Calculated properties

[MACE-MPA-0 (machine-learned potential)] Ni3W4 (P6/mmm): cell volume per atom = 13.5 Å^3/atom
[r2SCAN+D3(BJ)] Ta3SBr7 (Cm), +3% uniaxial strain along [010]: cell volume per atom = 25.4 Å^3/atom
[DFT (LDA)] TiSiGe (Fdd2), +1% uniaxial strain along [100]: cell volume per atom = 14.4 Å^3/atom
[PET-OMat-S (machine-learned potential)] Al4InNP4 (R3m): cell volume per atom = 19.7 Å^3/atom
[GFN1-xTB (tight binding)] Pd6Se (R-3m), under uniaxial strain of +2% in the [1-100] direction: cell volume per atom = 15.7 Å^3/atom
[DFT-r2SCAN] CoRuZrHf (F-43m): cell volume per atom = 16.8 Å^3/atom
[DFT-r2SCAN] WRuCu (I4mm): cell volume per atom = 13.8 Å^3/atom
[DFT (LDA)] C12H16Cl4N2O6Pt (P-1), at 4 GPa: cell volume per atom = 8.6 Å^3/atom [lab value: C12H16Cl4N2O6Pt (P-1) at ambient pressure: volume 11.36 Å³/atom (173 K, diffraction)]
[r2SCANh] rocksaline MoMgN2: cell volume per atom = 9.6 Å^3/atom [lab value: volume 9.68 Å³/atom (298 K, diffraction)]
[SevenNet-l3i5 (machine-learned potential)] Mn3TaZr2 (P4/mmm): cell volume per atom = 16.1 Å^3/atom
[PET-OMat-S (machine-learned potential)] CdNi6Ta (P4/mmm): cell volume per atom = 12.6 Å^3/atom
[rev-vdW-DF2] InTlCl6 (C2), (001)-plane biaxial strain: -2.4%: cell volume per atom = 26.3 Å^3/atom
[MACE-MPA-0 (machine-learned potential)] Cu2GaYO2Se2 (P4mm): cell volume per atom = 17.7 Å^3/atom
[DFT-HSE06] Ga2Cu3Au3 (Pmmm) (remark: doubtful: it relaxed to a cell whose proportions differ from the given one's by over 8%): cell volume per atom = 14.9 Å^3/atom
[DFT-r2SCAN] TcMgF6 (R-3), at p = 10 GPa: cell volume per atom = 10.5 Å^3/atom
[DFT-r2SCAN] Pd2Pt7Cu5W2 (I-42m): cell volume per atom = 14.2 Å^3/atom